Computed values

At the DFT (PBE) level, ordered Sc₀.₇₅In₀.₂₅N [C2/m, No. 12] (-1.5% biaxial strain in the (001) plane) shows an average volume per atom of 11.6 Å³/atom.
At the PET-OMAD-S+D3(BJ) (machine-learned potential) level, Pb₂AlNbO₆ [P4/mmm, No. 123] (+1.5% biaxial strain in the (001) plane) shows an average volume per atom of 12.1 Å³/atom.
At the MACE-MPA-0 (machine-learned potential) level, NiAl₅ [P4/mmm, No. 123] shows an average volume per atom of 15.0 Å³/atom.
Experimentally, ScBO3 (R-3c) has a volume of 9.93 Å³/atom (diffraction). At the DFT (r2SCAN) level, calcite-type ScBO3 [R-3c] shows an average volume per atom of 10.1 Å³/atom.
At the DFT (LDA) level, ordered Sn₀.₅Ge₀.₁₂₅Si₀.₃₇₅ [Pmm2, No. 25] shows an average volume per atom of 26.9 Å³/atom.
According to PET-OMAD-S (machine-learned potential), niobium monophosphide [P6̄m2, No. 187] has an average volume per atom of 15.5 Å³/atom.
In the lab, NaBH8O7 (P-1) shows a volume of 8.69 Å³/atom (diffraction). At the PBE+D3(BJ) level, NaBH₈O₇ [P1̄, No. 2] shows an average volume per atom of 8.3 Å³/atom.
At the DFT (r2SCAN) level, RuNbN₂ [P3m1, No. 156] (at 10 GPa) shows an average volume per atom of 11.5 Å³/atom.
According to DFT (PBEsol), EuNb₂O₆ [P4/mmm, No. 123] has an average volume per atom of 13.5 Å³/atom.
At the MACE-MPA-0 (machine-learned potential) level, ordered Si₀.₅Sn₀.₅ [Fm3̄m, No. 225] shows an average volume per atom of 22.2 Å³/atom.
At the DFT (PBEsol) level, NbMoRuCo [Pmmm, No. 47] (-1% biaxial strain in the (100) plane) shows an average volume per atom of 13.9 Å³/atom.
At the DFT (PBEsol) level, SrZnTaO₄ [I4mm, No. 107] shows an average volume per atom of 13.8 Å³/atom.
According to DFT (PBEsol), HfZrTi₂Si₄ [Pm, No. 6] (+3% biaxial strain in the (010) plane) has an average volume per atom of 16.3 Å³/atom.
At the GFN1-xTB (tight binding) level, ordered AlSb₀.₂₅As₀.₇₅ [P4̄3m, No. 215] (+0.75% biaxial strain in the (001) plane) shows an average volume per atom of 22.7 Å³/atom.
Experiment gives unstrained VNi2 (Immm) a volume of 11.57 Å³/atom (diffraction). At the DFT (PBEsol) level, Pt2Mo-type VNi2 [Immm] (+1.5% biaxial strain in the (010) plane) shows an average volume per atom of 11.1 Å³/atom.
According to DFT (PBE), Mg5Hg3S4Se4 [R3m] (+3% biaxial strain in the (0001) plane) has an average volume per atom of 27.3 Å³/atom.
According to DFT (PBE), MnZnSe₂ [P3̄m1, No. 164] has an average volume per atom of 19.9 Å³/atom.
In the lab, unstrained K3Mo2Cl9 (P63/m) shows a volume of 25.91 Å³/atom (diffraction). At the MACE-MPA-0+D3(BJ) (machine-learned potential) level, potassium nonachlorodimolybdate(III) [P6₃/mmc, No. 194] (+3.6% biaxial strain in the (0001) plane) shows an average volume per atom of 27.4 Å³/atom.
At the PET-OMat-S (machine-learned potential) level, NbMoO₅ [Amm2, No. 38] (+1% biaxial strain in the (010) plane) shows an average volume per atom of 14.3 Å³/atom.
At the SevenNet-0 (machine-learned potential) level, chalcopyrite magnesium silicon arsenide [I4̄2d, No. 122] shows an average volume per atom of 24.1 Å³/atom.
When NbN (Fm-3m) is measured, the volume is 10.50 Å³/atom (diffraction). According to DFT (PBE), δ-niobium(III) nitride has an average volume per atom of 10.8 Å³/atom.
According to DFT (PBEsol), FePtPdNi [R3m, No. 160] (-1% biaxial strain in the (10-10) plane) has an average volume per atom of 12.9 Å³/atom.
At the DFT (PBEsol) level, AgInCuSn [Pm, No. 6] (-3% uniaxial strain along [001]) shows an average volume per atom of 19.4 Å³/atom.
Experiment gives unstrained TaN (P-6m2) a volume of 10.78 Å³/atom (diffraction). According to DFT (r2SCAN), θ-tantalum(III) nitride (+1.2% uniaxial strain along [0001]) has an average volume per atom of 10.9 Å³/atom.